Simulation summary

| formula | symmetry | system | functional | remark | result | lab value |
|---|---|---|---|---|---|---|
| SrAg4Sb2 | R-3m | +2% uniaxial strain along [11-20] | DFT (PBEsol) | - | V/N 22.5 A^3/atom | unstrained SrAg4Sb2 (R-3m): volume 23.19 Å³/atom (295 K, diffraction) |
| barium magnesium telluride (BaMg3Te4) | #194 | - | DFT (r2SCAN) | - | low-frequency dielectric constant 22.8 | - |
| intermetallic LaW2Al4 | #139 | - | MACE-MPA-0 (machine-learned potential) | - | lowest zone-center optical phonon frequency (negative if imaginary) 78.35 cm^-1 | - |
| intermetallic SrMg2In | #216 | - | DFT (r2SCAN) | - | enthalpy of formation -0.22 eV per atom | - |
| Ta3Mo3Ge2Si | #189 | - | SevenNet-0 (machine-learned potential) | - | enthalpy of formation -0.46 eV per atom | - |
| GaAl2P2As | P3m1 | +2.25% biaxial strain in the (0001) plane | M06-SX | - | computed band gap 2.07 eV | - |
| strontium hafnium platinum oxide (Sr2HfPtO6) | #12 | - | SOGGA11-X | - | computed minimum direct band gap 5.907 eV | - |
| Cs2TaOF5 | I4mm | - | optB88-vdW | doubtful: it includes the strain energy of another functional's geometry | enthalpy of formation -3.28 eV per atom | - |
| intermetallic ScZrRu2 | #225 | - | DFT (PBEsol) | - | bulk resistivity at room temperature 4.2 micro-ohm cm | - |
| intermetallic V4W | #87 | - | PET-OMat-S (machine-learned potential) | - | enthalpy of formation -0.03 eV per atom | - |
| orthorhombic CuTe | - | biaxially strained by +3% in the (001) plane | r²SCAN+D3(BJ) | doubtful | strain energy 10.16 meV/atom | - |
| intermetallic Pt3Cu2Ga | #10 | - | optB86b-vdW | - | density of states N(E) averaged over approximately EF ± 0.4 eV 0.395 states/eV per atom | - |
| Zn2SnTe2Se2 | #3 | - | DFT (PBEsol) | - | V/N 27.9 A^3/atom | - |
| MgZn3S2Se2 | #38 | - | DD-RSH-CAM | - | computed minimum direct band gap 3.548 eV | - |
| PbGeO4 | #109 | same cell size and shape as SnGeO4 | DFT-LDA | - | computed minimum direct band gap 0.634 eV | - |
| iron gallium carbide (Fe2GaC) | #12 | - | DFT (r2SCAN) | not the ground state | magnetic moment 0.67 μB per atom | - |
| indium gallium aluminum phosphide (In2GaAlP4) | #156 | under 2 GPa pressure | PET-MAD-S 1.6 (machine-learned potential) | - | V/N 22.4 A^3/atom | - |
| Sr2SH2 | I4/mmm | - | DFT (PBEsol) | - | V/N 18.2 A^3/atom | - |
| In2AlP2As | #164 | same cell size and shape as In2AlP2Sb | DFT (r2SCAN) | - | density of states N(E) averaged over approximately EF ± 0.2 eV 0.433 states/eV per atom | - |
| HfTaSe2Te2 | #10 | - | BEEF-vdW | - | computed band gap 0.00 eV | - |
| BaMgSbF | #129 | - | DFT (r2SCAN) | - | computed minimum direct band gap 1.559 eV | - |
| Sc2Si | Cmcm | on the lattice of Y2Si | r²SCAN+SOC | - | density of states N(E) averaged over approximately EF ± 0.2 eV 0.641 states/eV per atom | - |
| Ir2RhP3I5Cl | #8 | - | r²SCAN+rVV10 | doubtful: it includes the strain energy of another functional's geometry | enthalpy of formation -0.53 eV per atom | - |
| Rb2ZnCl2Br2 | #139 | - | DFT-LDA | - | hole eff. mass (directional harmonic avg.) 1.623 m₀; Hill shear modulus 9.39 GPa; E_VRH 25.24 GPa; stiffness matrix element C11 47.97 GPa; stiffness matrix element C12 16.90 GPa | - |
| intermetallic Ag4In | #12 | - | DFT (PBEsol) | without LO-TO splitting | maximum zone-center phonon frequency (no LO-TO splitting) 149 cm^-1 | - |
| HfTeHBr | R3m | - | r²SCAN+D3(BJ) | - | hole eff. mass (directional harmonic avg.) 0.688 m₀ | - |
| intermetallic PtIr2Cu3 | #187 | - | HSE03 | - | V/N 13.4 A^3/atom | - |
| Ag2WS4 | I-42m | - | PET-OMat-S (machine-learned potential) | doubtful: it includes the strain energy of another functional's geometry | enthalpy of formation -0.32 eV per atom | - |
| intermetallic LiHfPdGa | #216 | - | WC | - | V/N 15.2 A^3/atom | - |
| La2PdCu | Fm-3m | - | DFT (PBEsol) | - | incompressibility 69 GPa | - |
| Cs4KCuO2S | #123 | - | DFT (r2SCAN) | without LO-TO splitting | maximum zone-center phonon frequency (no LO-TO splitting) 625 cm^-1 | - |
| MgZnSn2As4 | I-4 | - | PET-OMat-S (machine-learned potential) | - | lowest zone-center optical phonon frequency (negative if imaginary) 56.81 cm^-1 | - |